DFT results

HfNF in R-3m was studied in DD-r²SCANH with spin-orbit coupling, where its calculated band gap E$_{g}$ equals 4.2 eV.
perovskite-type Rh$_{3}$GdB was studied in PBE, where its calculated band gap E$_{g}$ equals 0.0 eV. When Rh3GdB (Pm-3m) is measured, the band gap is 0 eV (metallic, no gap).
monoclinic ZrCaK$_{2}$Se$_{4}$ in No. 12 was studied in HSE06, where its calculated band gap E$_{g}$ equals 1.6 eV.
orthorhombic Bi$_{2}$TeS$_{2}$ in No. 71 was studied in HSE06, where its calculated band gap E$_{g}$ equals 1.2 eV.
Within r²SCAN, hexagonal SnGaSr in No. 187 is found to have a calculated band gap E$_{g}$ of 0.0 eV.
tetragonal SnNaTeI in No. 129 was studied in r²SCAN+rVV10, where its calculated band gap E$_{g}$ equals 0.5 eV.
Sr2Pt3O8 in C2/m was studied in r²SCAN, where its calculated band gap E$_{g}$ equals 1.6 eV.
tetragonal Bi$_{2}$LaK$_{3}$ in No. 122 was studied in r²SCAN+rVV10, where its calculated band gap E$_{g}$ equals 1.2 eV.
Within r²SCAN, monoclinic Be$_{2}$YF$_{7}$ in No. 12 is found to have a calculated band gap E$_{g}$ of 8.4 eV.
Within DD-r²SCANH with spin-orbit coupling, tetragonal GaInMgTe$_{4}$ in No. 82 is found to have a calculated band gap E$_{g}$ of 2.2 eV.
tetragonal WCrO$_{4}$ in No. 109 was studied in r²SCAN+U, where its calculated band gap E$_{g}$ equals 1.3 eV.
Within DD-r²SCANH with spin-orbit coupling, Rb2GeF6 in P63mc is found to have a calculated band gap E$_{g}$ of 12.8 eV.